Computed values

BiSbSeTe₂ in No. 10 by PBE+D3(BJ) -> volume 31 Å³/atom
Ti₂Zr₃Hf₂N₇ in No. 12, -1% axial strain in the [001] direction by SevenNet-0 (machine-learned potential) -> volume 11 Å³/atom
Sn₃ZrSe₈ in No. 164, biaxially strained by +0.75% in the (0001) plane by LDA -> volume 25 Å³/atom
hcp elemental magnesium in No. 194 by r²SCAN -> volume 22 Å³/atom; vs experiment: volume = 23.24 Å³/atom (diffraction)
Zn₃MgO₄ in No. 8, +1% axial strain in the [001] direction by PBE -> volume 12 Å³/atom
nickelous bromide (NiBr₂) in No. 136 by LDA (remark: doubtful: a missing or small moment may come from starting with too little spin, or none) -> volume 20 Å³/atom; vs experiment: NiBr2 (R-3m): volume = 24.21 Å³/atom (diffraction)
SiGe in No. 156, biaxially strained by -0.8% in the (0001) plane by PBEsol -> volume 21 Å³/atom
TiZrHf₂O₈ in No. 111, +0.75% axial strain in the [100] direction by PBEsol -> volume 11 Å³/atom
HgPbSSe in No. 160, under 1 GPa pressure by LDA -> volume 30 Å³/atom
MgCdZn8Se10 in P3m1, +1.5% biaxial strain in the (10-10) plane by r²SCAN -> volume 24 Å³/atom
diamond cubic elemental tin by WC -> volume 35 Å³/atom; vs experiment: volume = 34.19 Å³/atom (diffraction)
ZrHfN₂ in No. 187, biaxially strained by -2% in the (0001) plane by PBEsol -> volume 11 Å³/atom
NiCu in P-6m2 by PW91 -> volume 11 Å³/atom
Li2TaNbO6 in R3, +1% biaxial strain in the (0001) plane by PBE -> volume 11 Å³/atom
Nb in Fm-3m by PBEsol -> volume 18 Å³/atom; vs experiment: Nb (Im-3m): volume = 18.56 Å³/atom (diffraction)
HfSn3O8 in C222 by MACE-MPA-0 (machine-learned potential) -> volume 14 Å³/atom
ZnHgSeTe in No. 160, biaxially strained by -1.2% in the (0001) plane by Stillinger-Weber (force field) -> volume 28 Å³/atom
B2 LaAg, biaxially strained by +2% in the (001) plane by PBEsol -> volume 27 Å³/atom; vs experiment: unstrained LaAg (Pm-3m): volume = 26.58 Å³/atom (diffraction)
CrWN₂ in No. 156 by PET-OMat-S (machine-learned potential) (remark: doubtful: it relaxed to a cell whose proportions differ from the given one's by over 8%) -> volume 11 Å³/atom
copper zinc tin sulphide (Cu₂ZnSnS₄) in No. 82, -2.25% axial strain in the [001] direction by SevenNet-0 (machine-learned potential) -> volume 20 Å³/atom; vs experiment: unstrained Cu2ZnSnS4 (I-4): volume = 20.02 Å³/atom (293 K, diffraction)
cadmium pyroborate (Cd₂B₂O₅) in No. 2 by PET-OMAD-S (machine-learned potential) -> volume 12 Å³/atom; vs experiment: volume = 11.68 Å³/atom (293 K, diffraction)
MgHgI4 in P-4m2 by PBE+D3(BJ) -> volume 40 Å³/atom
CrBa₃As₃ in No. 64 by PBE -> volume 33 Å³/atom
ScF3 in Pm-3m by BLYP -> volume 17 Å³/atom; vs experiment: volume = 16.15 Å³/atom (300 K, diffraction)
fluorite-type CoSi2 in Fm-3m, -4.5% biaxial strain in the (001) plane by PBEsol -> volume 12 Å³/atom; vs experiment: unstrained CoSi2 (Fm-3m): volume = 12.87 Å³/atom (diffraction)
ScAlO3 in R3, -0.5% biaxial strain in the (0001) plane by PET-MAD-S 1.6+D3(BJ) (machine-learned potential) -> volume 10 Å³/atom; vs experiment: unstrained ScAlO3 (Pnma): volume = 9.30 Å³/atom (293 K, diffraction)
Pt₂GeSi in No. 51 by PET-OMat-S (machine-learned potential) -> volume 16 Å³/atom
vacancy-ordered double perovskite Cs2SnCl6 in Fm-3m, +2% biaxial strain in the (001) plane by PET-OMAD-S+D3(BJ) (machine-learned potential) -> volume 29 Å³/atom; vs experiment: unstrained Cs2SnCl6 (Fm-3m): volume = 30.77 Å³/atom (diffraction)
SnHfGeSi₃N₈ in No. 6, under 4.5 GPa pressure by PBE -> volume 12 Å³/atom
Ni in I4/mmm by MACE-MPA-0 (machine-learned potential) -> volume 11 Å³/atom; vs experiment: Ni (Fm-3m): volume = 10.94 Å³/atom (diffraction)
Ni₃Hf₂Si₄ in No. 64 by optB88-vdW -> volume 14 Å³/atom
BaCuIrAs2 in I-4m2 by PBEsol -> volume 21 Å³/atom